Hf5S [C2/m, #12]
functional: DFT-PBEsol
density of electronic states g(E) within roughly 0.2 eV on either side of the Fermi level: 1.025 states/eV per atom

Au2CdSiS3Te [Cm, #8]
functional: DFT-HSE06
theoretical energy gap: 0.99 eV

Pb2ZrTiO6 [Pm]
functional: TASK
remark: doubtful
effective mass of electrons: 3.70 m_e

ScNi5 [F-43m, #216], biaxially strained by -0.8% in the (111) plane
functional: DFT-r2SCAN
density of electronic states g(E) within roughly 0.2 eV on either side of the Fermi level: 1.281 states/eV per atom
E_strained − E_unstrained: 1.615 meV atom⁻¹
average in-plane normal stress (+ tensile, − compressive): -2.801 GPa

RuRh3 [Pm-3m, #221]
functional: DFT-r2SCAN
polycrystalline longitudinal sound velocity: 6.586 km/s
isotropic aggregate V_S: 3.816 km/s
Debye characteristic temperature from elastic data: 526.8 K
expt.: Rh0.75Ru0.25 (alloy, Fm-3m): Debye temperature 396.9 K (calorimetric, from 1.4 to 4.2 K data, low-temperature specific heat)

Cu2Ni [Cmcm], on the lattice of Cu2Al
functional: r²SCAN+SOC
density of electronic states g(E) within roughly 0.2 eV on either side of the Fermi level: 0.543 states/eV per atom

MgWRh2 [P4/mmm, #123]
functional: DFT-PBEsol
B_0: 180 GPa

K3ScNb2O8 [P-3m1, #164]
functional: MACE-MPA-0 (machine-learned potential)
V/N: 17.3 Å3/atom

ZnSiN2 [R3m, #160], biaxially strained by -1% in the (10-10) plane
functional: BLYP+D3(BJ)
V/N: 10.5 Å3/atom

CsK2InCl6 [R3, #146], biaxially strained by -2% in the (0001) plane
functional: DFT-PBEsol
lowest zone-center optical phonon frequency (negative if imaginary): 39.52 cm-1
direction-averaged optical dielectric constant: 2.581
isotropically averaged refractive index n(λ → ∞): 1.607
double refraction (n_e − n_o): 0.002

Sr2AgO2I [R-3m, #166]
functional: DFT-PBEsol
Debye characteristic temperature from elastic data: 220.0 K

KZnP [P63/mmc, #194]
functional: MACE-MPA-0 (machine-learned potential)
V/N: 25.4 Å3/atom
expt.: volume 24.48 Å³/atom (diffraction)